Computed values

Ti$_3$Cu$_2$Zn [P4/mmm]; PBEsol; mean atomic volume 14 Å^3/atom
NiAs-type AlAs [P6$_3$/mmc]; PBEsol; mean atomic volume 18 Å^3/atom; vs expt.: AlAs (F-43m): volume 22.67 Å³/atom (diffraction)